DFT results

Co3Ag2Al3 in C2 by r2SCAN+rVV10 => DOS within ~0.4 eV of EF 0.437 states/eV per atom, spin polarization near the Fermi level -30.34 %, highest spin moment of any atom 1.556 μB
ordered BaZr₀.₅Ti₀.₅N₂ in No. 99, substitutional O impurity at the N site (O_N) (next to 1 Zr), 1 in 16 by PBE0 => computed electronic gap between occupied and empty levels 0.000 eV
KVS2O8 in C2/m, neutral V interstitial, 36-atom cell, from the pure elements by HSE06 (remark: doubtful: it includes the strain energy of another functional's geometry) => E_f 0.1 eV
wurtzite-derived MgGeN₂, substitutional Ru impurity at the Ge site (Ru_Ge), 1 in 8 by r2SCAN+D3(BJ)+SOC (remark: doubtful) => computed maximum gap around the Fermi energy 1.612 eV [experimental value: MgGeN2 (Pna21): band gap = 4.28 eV (film, optical transmittance)]
Pd₄Ni₂Pt₃ in No. 42 by PBEsol => bulk modulus K 231 GPa
Zr₅AgIn₄ in No. 123 by PBEsol => DOS within ~0.2 eV of EF 0.637 states/eV per atom, Hill shear modulus 51.63 GPa, E_Hill 133.4 GPa, elastic stiffness c11 162.7 GPa, elastic stiffness c12 68.86 GPa, elastic stiffness c13 87.71 GPa
Mg₃Y₂ in No. 123, (1 1 0)-oriented surface, 7.9 Å film by r2SCAN+D3(BJ)-ATM => E_vac − EF 3.7 eV
MgCd₂STe₂ in No. 8, substitutional Sb impurity at the Cd site (Sb_Cd) (site 3 of 4), 1 in 12 by PBEsol (remark: doubtful: the moment doesn't fit the electron count, so bands are partly filled on this k-mesh) => net spin magnetisation per cell 0.750 μB, highest spin moment of any atom 0.235 μB